Calculated properties

alpha-GeTe (R3m), (11-20) surface, 6.2 Å film | GGA-PBEsol | ionization energy: 4.77 eV
ZrSiC2(10-10) surface (P6_3mc), slab thickness = 11.5 Å | GGA-PBE | ionization energy: 2.70 eV
AlN, (11-20) surface slab, ~11 Å thick | GGA-PBEsol | ionization energy: 5.84 eV
InAlSb2(11-20) surface (P3m1), slab thickness = 11.2 Å | DFT-LDA | ionization energy: 4.95 eV
β-Zn2V2O7 (C2/m), (110) surface, 5.0 Å film | PW91 | ionization energy: 7.35 eV
MnPS3, sheet | r²SCAN (remark: not the ground state) | ionization energy: 5.36 eV
SrCaOsH6 (F-43m), (110) surface, 10.4 Å film | PW91 | ionization energy: 3.97 eV
ZnO (F-43m), (110) surface, 9.7 Å film | r²SCAN | ionization energy: 6.09 eV [measured: ZnO (P63mc): ionisation energy = 7.82 eV (photothreshold)]
Sc4SeS5, 2D sheet | GGA-PBE (remark: doubtful) | ionization energy: 6.50 eV
scotlandite (PbSO3), (010) surface plane, slab thickness = 5.3 Å | GGA-PBE | ionization energy: 6.11 eV
Bi2Sb2STeSe4 (Pm), 2D sheet, 2 ML | DFT-LDA (remark: doubtful) | ionization energy: 5.73 eV
SiSe2, sheet | HSE | ionization energy: 6.64 eV
Nb2O5(010) surface (Pmmn), slab thickness = 6.4 Å | HSE06@PBE | ionization energy: 7.02 eV [measured: Nb2O5 (phase not stated): ionisation energy = 7.79 eV]
SiO2, (0001) surface slab, ~7 Å thick | DFT-LDA | ionization energy: 8.72 eV
GeSb2Te4 (R3m), 2D sheet, 1-layer | rev-vdW-DF2 (remark: doubtful) | ionization energy: 5.31 eV
2H-SiC(10-10) surface, 13.3 Å layer with hydrogen surface passivation | GGA-PBE | ionization energy: 4.96 eV
Al2SeS(100) surface (Pmn2_1), slab thickness = 3.7 Å | HSE06@PBE | ionization energy: 6.13 eV
In3AlN4 (P3m1), (11-20) surface, 6.9 Å film | GGA-PBEsol | ionization energy: 5.45 eV
Sb2S3 (C2/m), 2D sheet, 3 ML | HSE06@PBE | ionization energy: 6.19 eV
zinc-blende ZnS (F-43m), (110) surface, 5.8 Å film | HSE06@PBE | ionization energy: 6.87 eV [measured: ionisation energy = 7.5 eV ((110) face, photoemission)]
PbHfS3(010) surface (Pnma), slab thickness = 5.7 Å | HSE06@PBE | ionization energy: 6.39 eV
BiSb(11-20) surface (R3m), slab thickness = 8.9 Å | GGA-PBEsol | ionization energy: 4.35 eV
SrCaH4(100) surface (Pmn2_1), slab thickness = 9.3 Å | GGA-PBE | ionization energy: 4.34 eV
HfGeO4(100) surface (Cmmm), slab thickness = 13.2 Å | PW91 | ionization energy: 7.79 eV
Ga2AlAs3(100) surface (I-4m2), slab thickness = 6.1 Å | DFT-LDA | ionization energy: 5.17 eV
Sn3Ge (P3m1), (11-20) surface, 9.1 Å film, hydrogen-capped | PBE+D3(BJ) | ionization energy: 4.76 eV
Na2ClBr (R-3m), (10-10) surface, 10.8 Å film | HSE03 | ionization energy: 6.08 eV
BaTe, (110) surface slab, t ≈ 10 Å, outermost Ba atoms replaced with Pb | GGA-PBEsol | ionization energy: 5.31 eV
InTe (I4/mcm), (101) surface, 5.4 Å film | GGA-PBEsol | ionization energy: 4.67 eV
BN, Si at the B position (SiB) in a sheet, 1 out of 16 | RPBE | ionization energy: 4.55 eV
InGaSb2(11-20) surface (P3m1), slab thickness = 8.9 Å | GGA-PBEsol | ionization energy: 4.79 eV
SnGeBi4Te8 (Cm), sheet, 2 layers | rSCAN (remark: doubtful) | ionization energy: 5.33 eV